DFT results

CaCs3H5 (Immm) by r2SCAN+rVV10 → volume per atom 24.7 Å³ per atom
MgCdTe2 (P-4m2) by r2SCAN → volume per atom 34.5 Å³ per atom
Ga6Ag7Te13 (C2) by r2SCAN → volume per atom 30.7 Å³ per atom
Zr6AlSn (P-6m2) by r2SCAN → volume per atom 21.7 Å³ per atom
PbAl2O4 (lead aluminate) (P1) by r2SCAN → volume per atom 15.0 Å³ per atom; vs experiment: volume 14.14 Å³/atom (diffraction)
TiPb3O8 (P2/c) by r2SCAN+rVV10 → volume per atom 12.6 Å³ per atom
SnSi23O48 (Cmmm) by r2SCAN0 → volume per atom 7.8 Å³ per atom
Mo6HfS14I4Br2Cl6 (C2/m) by r2SCAN+D4 → volume per atom 27.9 Å³ per atom
ordered Ge0.1Si0.9 (I-4) by HSE06 → volume per atom 20.4 Å³ per atom
K12SiTe3F10 (Cmmm) by HSE06 → volume per atom 24.1 Å³ per atom
Al2InAs3 (Cc) by HSE06+D3 → volume per atom 23.6 Å³ per atom
Pt6Co5Si (P4/mmm) by r2SCAN → volume per atom 13.5 Å³ per atom
WAl2O6 (P-31m) by r2SCAN+U → volume per atom 9.3 Å³ per atom
Co2GeSe (Pmn21) by r2SCAN+rVV10 → volume per atom 13.6 Å³ per atom
SnAlLa5BaO2 (P4/mmm) by r2SCAN+rVV10 → volume per atom 26.3 Å³ per atom
Ti7LuN8 (Fm-3m) by r2SCAN → volume per atom 9.9 Å³ per atom
Sn7Ti8InF48 (P4/mmm) by r2SCAN → volume per atom 19.4 Å³ per atom
Zr9N10 (P63/mmc) by r2SCAN → volume per atom 12.2 Å³ per atom
Sr16PbBi7PtSc7O48 (P-1) by r2SCANh → volume per atom 13.7 Å³ per atom
HfMgLaSrO5F (P21) by HSE06 → volume per atom 13.3 Å³ per atom
Pt2Ca11Ge17O48 (P1) by HSE06 → volume per atom 11.7 Å³ per atom
W4Ta3C3 (I4/mmm) by r2SCAN → volume per atom 13.1 Å³ per atom
YMg3AsO16S3 (P-4m2) by r2SCAN → volume per atom 11.0 Å³ per atom
AlNbCo2 (I4/mmm) by r2SCAN → volume per atom 13.1 Å³ per atom